According to HSE06, Na6AsPS8 (Pm, No. 6) (under uniaxial strain of +1% in the [001] direction) has a theoretical bandgap energy of 3.43 eV.
According to TASK, LiLuO2 (I41/amd, No. 141) has a mh* (harmonic average over directions) of 1.001 m₀.
According to GGA-PBEsol, RuCuAl2 (Imm2, No. 44) has a density of states N(E) averaged over approximately EF ± 0.2 eV of 0.478 states/eV per atom and a ⟨vF⟩ of 4.100 10⁵ m/s.
At the HSE06 level, In2GaBNP3 (P1, No. 1) (-1% equibiaxial strain in (010)) shows a theoretical bandgap energy of 0.76 eV.
At the r²SCAN level, PtPdNi2SiGe3 (Pm, No. 6) shows a cell length a of 5.512 Å, a b lattice parameter of 3.511 Å, a c-axis lattice parameter of 5.984 Å, a calculated density of 9.533 g/cm3, a ⟨dNN⟩ of 2.371 Å and a β (conventional cell) of 90.38 degrees.
According to SCAN+rVV10, Sc5AsTe4 (Immm, No. 71) has a density of states N(E) averaged over approximately EF ± 0.2 eV of 0.677 states/eV per atom.
According to HSE06, MoCu (Pm-3m) has a theoretical bandgap energy of 0.00 eV.
According to r²SCAN+D3(BJ), CuAgIrBr6 (R3, No. 146) (+1.2% equibiaxial strain in (0001)) has a cell length a of 6.697 Å, a c-axis lattice parameter of 17.66 Å, a calculated density of 6.123 g/cm3, a ⟨dNN⟩ of 2.544 Å, a minimum first-shell coordination distance d_min of Cu of 2.627 Å and a longest center-to-vertex distance in the Cu coordination polyhedron of 2.651 Å.
At the MACE-MPA-0 (machine-learned potential) level, MgCu2TiSe4 (I-4, No. 82) shows a polycrystalline shear modulus in the Voigt-Reuss-Hill approximation of 15.81 GPa, a Young's modulus (Voigt–Reuss–Hill average) of 43.13 GPa, a stiffness matrix element C11 of 69.88 GPa, a stiffness matrix element C12 of 44.32 GPa, a stiffness matrix element C13 of 45.93 GPa and a stiffness matrix element C33 of 63.68 GPa.
According to PET-OMat-S (machine-learned potential), MnFe2Pt2Ni5 (P4mm, No. 99) has a bulk modulus B of 183 GPa.
According to r²SCAN, Sn7S2Se2Te3 (R-3m, No. 166) (+1.2% equibiaxial strain in (0001)) has a strain energy per atom of 1.881 meV atom⁻¹ and an average in-plane stress (σxx + σyy)/2 (tensile > 0) of 0.893 GPa.
In experiments on unstrained ZnSnO3 (R-3), the band gap is 3.7 eV (powder, optical absorption). According to PBE0@PBE, ilmenite zinc metastannate (+1% [0001] uniaxial strain, lateral dimensions fixed) has a theoretical minimum direct band gap of 4.100 eV.
At the r²SCAN level, ZrTa2Ti3Sn3 (Amm2, No. 38) shows a calculated density of 9.019 g/cm3, a ⟨dNN⟩ of 2.761 Å, a cell length a of 3.806 Å, a b lattice parameter of 12.67 Å, a c-axis lattice parameter of 7.278 Å and a mean Ta-site bond distance (CN = 11) of 3.059 Å.
At the r²SCAN level, Sn9Ge3Si8 (C2) (+2% uniaxial strain along [001]) shows a longest center-to-vertex distance in the Si coordination polyhedron of 2.624 Å and a mean ε_trans of -0.555 %.
When ScSb (Fm-3m) is measured, the volume is 25.14 Å³/atom (diffraction). At the MS1 level, scandium antimonide (P63/mmc, No. 194) (B4-type starting model) shows a cell volume per atom of 31.8 Å³ per atom.
According to MACE-MPA-0 (machine-learned potential), Ni4AuSn5 (P4/mmm) has a cell volume per atom of 17.7 Å³ per atom.